Mg3In2Se6 (R3, no. 146)
functional: HSE06
computed least direct gap: 2.00 eV
computed band gap with spin-orbit coupling: 1.95 eV

Cs2NaSbCl6 double perovskite (Fm-3m)
functional: r²SCAN+rVV10
net magnetic moment: 0.0 μB/atom

Y2Mn2Ni15 (R-3m)
functional: r²SCAN, with independent particles
film's extinction coefficient k at 193 nm: 1.90
film's refractive index n at 193 nm: 0.95

(110)-oriented Sc6In2N surface (Fm-3m, no. 225)
functional: r2SCAN
work function: 3.4 eV

Zr4TlC3 (R-3m, no. 166)
functional: r2SCAN
root-mean-square Fermi velocity: 5.49 10⁵ m/s
plasma frequency along a: 3.60 eV
plasma frequency along b: 3.60 eV
plasma frequency along c: 2.64 eV

Sc3Bi2Se (P-3m1, no. 164)
functional: isotropic Eliashberg theory in r²SCAN
superconducting temperature by isotropic Eliashberg theory in r2SCAN: 0.0 K

Nb3Au2 (I4/mmm)
functional: r2SCAN
shear modulus: 61 GPa
Young's modulus: 165 GPa

SrIr2GaSi (P4/nmm, no. 129)
functional: r2SCAN
computed band gap: 0.0 eV

Ti4AlC2 (Cmcm, no. 63)
functional: r²SCAN, at 300 K with vibrations
volume at 300 K with vibrations by r2SCAN: 13.33 Å³ per atom

Ga4SnSb2Se (I-42m)
functional: strained cells' levels (r²SCAN, without spin-orbit coupling)
electrons' deformation potential: 6.5 eV

fcc cobalt, treated as non-magnetic
functional: r2SCAN
volume: 10 Å³/atom
experimental value: Co (Fm-3m): volume 11.17 Å³/atom (diffraction)

SiO2 (P212121)
functional: HSE06
computed least direct gap: 7.50 eV
experimental value: SiO2 (P42/mnm): optical gap 8.75 eV (single crystal, 290 K, optical absorption threshold)